First-principles data

HSE06 run on zincblende zinc sulfide in F-43m finished: computed widest gap near the Fermi level = 3.396 eV, computed gap between filled and empty levels = 3.396 eV [experiment: band gap 3.66 eV (β)]
r²SCAN run on monoclinic lanthanum vanadate, substitutional Ir impurity at the vanadium site, 1 out of 4 (remark: doubtful) finished: computed widest gap near the Fermi level = 1.434 eV [experiment: undoped LaVO4 (monoclinic monazite, P21/c): band gap 3.5 eV (powder)]
HSE06 run on KTaO3 in Pm-3m, Cs substituting for K, 1 in 8 finished: computed widest gap near the Fermi level = 3.445 eV, computed gap between filled and empty levels = 3.445 eV [experiment: undoped KTaO3 (Pm-3m): band gap 3.5 eV (powder, diffuse reflectance)]
optB86b-vdW run on delafossite CuO2Sc in R-3m, substitutional Se impurity at the Cu site, 1 out of 7 finished: computed widest gap near the Fermi level = 1.768 eV, computed gap between filled and empty levels = 0.000 eV [experiment: undoped CuO2Sc (3-layer polytype, R-3m): optical gap 3.88 eV (powder, UV-vis absorption spectra)]
HSE06 run on CsRbBr2F2 in I4mm, Ba substituting for Rb, 1 in 5 finished: computed widest gap near the Fermi level = 1.981 eV, computed gap between filled and empty levels = 1.981 eV, net spin moment of the cell = 1 μB, largest spin moment on one atom = 0.445 μB
r²SCAN run on BaLa2O5Zn in I4/mcm finished: computed widest gap near the Fermi level = 3.592 eV, computed gap between filled and empty levels = 3.592 eV [experiment: optical gap 4.7 eV (roughly, from a Tauc plot for an indirect gap, at an unstated temperature, by diffuse reflectance, on a powder)]
evGW@r2SCAN run on KCdCO3F in P-6c2, neutral F vacancy, 42-atom cell finished: computed widest gap near the Fermi level = 2.767 eV, computed gap between filled and empty levels = 2.712 eV [experiment: undoped KCdCO3F (P-6m2): optical gap 5.11 eV (powder, diffuse reflectance)]
SCAN0 run on Mg2Ni3O8 in C2/m finished: computed widest gap near the Fermi level = 3.569 eV, computed gap between filled and empty levels = 3.569 eV
sX-LDA run on OSeZn2 in I-42d, substitutional S impurity at the Se site, 1 out of 8 finished: computed widest gap near the Fermi level = 1.728 eV, computed gap between filled and empty levels = 1.728 eV
DD-RSH-CAM run on CdS7SeZn7 in P3m1, neutral O interstitial defect, 48-site supercell finished: computed widest gap near the Fermi level = 2.250 eV, computed gap between filled and empty levels = 2.250 eV
HSE06 run on BeCdGe2P4 in I-4, substitutional Ag impurity at the Cd site, 1 out of 5 finished: computed widest gap near the Fermi level = 1.563 eV, computed gap between filled and empty levels = 0.000 eV
HSE06 run on anti-bixbyite magnesium nitride, substitutional Sn impurity at the Mg site, 1 out of 24 finished: computed widest gap near the Fermi level = 1.407 eV, computed gap between filled and empty levels = 0.774 eV [experiment: undoped Mg3N2 (anti-bixbyite, Ia-3): band gap 2.8 eV]
HSE06 run on Pb3S2Sn2Te3 in Cm, substitutional In impurity at the Sn site (next to 3 S and 3 Te), 1 out of 6 finished: computed widest gap near the Fermi level = 0.208 eV, computed gap between filled and empty levels = 0.000 eV
r2SCANh run on Sb2SeTe2 in P-1 finished: computed widest gap near the Fermi level = 0.593 eV, computed gap between filled and empty levels = 0.593 eV [experiment: Sb2SeTe2 (alloy, R-3m): band gap 0.38 eV (4.2 K, infrared transmission)]
PBE0 run on chalcopyrite cadmium tin arsenide finished: computed widest gap near the Fermi level = 0.744 eV, computed gap between filled and empty levels = 0.744 eV [experiment: band gap 0.26 eV]
GW (G₀W₀@r2SCAN) run on 3R β-CCuNS, substitutional Se impurity at the S site, 1 out of 8 finished: computed widest gap near the Fermi level = 3.232 eV, computed gap between filled and empty levels = 3.232 eV [experiment: CCuNS (β, R3m): optical gap 3.6 eV (p-type, absorption edge at 345 nm, diffuse reflectance)]
HISS run on As4BGa3 in P1, substitutional Te impurity at the B site, 1 out of 4 finished: computed widest gap near the Fermi level = 0.768 eV, computed gap between filled and empty levels = 0.768 eV, net spin moment of the cell = 1 μB, largest spin moment on one atom = 0.266 μB
HSE06+D3(BJ) run on Br2I2Zr in P-1, substitutional Ti impurity at the Zr site, 1 out of 6 finished: computed widest gap near the Fermi level = 2.238 eV, computed gap between filled and empty levels = 2.238 eV
HSEsol run on ZrSe2I2, As substituting for Se (site 1 of 2) in a sheet, 1 in 12 finished: computed widest gap near the Fermi level = 1.046 eV, computed gap between filled and empty levels = 1.046 eV, net spin moment of the cell = 1 μB, largest spin moment on one atom = 0.195 μB
HSE06 run on CaIrO3-type magnesium metagermanate, substitutional Mn impurity at the Mg site, 1 out of 6 finished: computed widest gap near the Fermi level = 3.275 eV, computed gap between filled and empty levels = 3.275 eV, net spin moment of the cell = 5 μB, largest spin moment on one atom = 4.574 μB [experiment: undoped MgGeO3 (Pbca): optical gap 5.68 eV (polycrystal, 295 K, diffuse reflectance)]
r²SCAN run on KNaPdSe2 in Cmc2_1, substitutional Al impurity at the Pd site, 1 out of 6 finished: computed widest gap near the Fermi level = 1.149 eV, computed gap between filled and empty levels = 0.000 eV
HSE06 run on H2O2Sr in Pnma, substitutional Sc impurity at the Sr site, 1 out of 8 finished: computed widest gap near the Fermi level = 4.080 eV, computed gap between filled and empty levels = 0.570 eV, net spin moment of the cell = 1 μB, largest spin moment on one atom = 0.025 μB
HSE06 run on Al2GaInP4 in P-4m2, substitutional Pb impurity at the Al site (site 3 of 3), 1 out of 8 finished: computed widest gap near the Fermi level = 0.993 eV, computed gap between filled and empty levels = 0.000 eV
HSE06 run on AlAsGa5P5 in P3m1, neutral Ga vacancy (site 1 of 5), 48-site supercell (remark: doubtful: the moment doesn't fit the electron count, so bands are partly filled on this k-mesh) finished: computed widest gap near the Fermi level = 0.928 eV, computed gap between filled and empty levels = 0.000 eV, net spin moment of the cell = 2 μB, largest spin moment on one atom = 0.294 μB